Computed values

[HSE06] Pd2HfGe2 (I4/mmm), in the unit cell of Co2HfGe2: calculated band-gap energy = 0.0 eV
[PBEsol] Nb5Si3 (I4/mcm), under uniaxial strain of +3% in the [100] direction: calculated band-gap energy = 0.0 eV; vs experiment: unstrained Nb5Si3 (I4/mcm): band gap = 0 eV (metallic, no gap)
[HSE06] NiCu3Al3 (R3m): calculated band-gap energy = 0.0 eV
[HSE06+D3] In2Ga2SSe3 (Pm), ε_biax = -1.2% in the (001) plane: calculated band-gap energy = 1.8 eV
[PBEsol] CsPo (Pbam): calculated band-gap energy = 0.8 eV
[DD-RSH-CAM] CsTaBr6 (R-3): calculated band-gap energy = 3.8 eV
[GW (G0W0 from r²SCAN)] Ag6SO6 (R-3): calculated band-gap energy = 1.0 eV
[r²SCAN0] CsCuBr3 (I4/mmm) (remark: doubtful): calculated band-gap energy = 1.3 eV; vs experiment: CsCuBr3 (orthorhombic, face-sharing octahedral dimers, C2221): band gap = 1.8 eV (powder, 300 K, diffuse reflectance UV-Vis)
[OFR2] AgSnAs (C2), in the unit cell of AuSnAs: calculated band-gap energy = 0.0 eV
[PBEsol] Ba2CuOsO6 (I4/m), ε_biax = -1.5% in the (001) plane: calculated band-gap energy = 0.0 eV
[B1WC] CaReF6 (R-3), -2.4% [0001] uniaxial strain, lateral dimensions fixed: calculated band-gap energy = 3.6 eV
[r²SCAN+rVV10+SOC] Nb6FeBi2 (P-62m), ε_biax = -3% in the (11-20) plane: calculated band-gap energy = 0.0 eV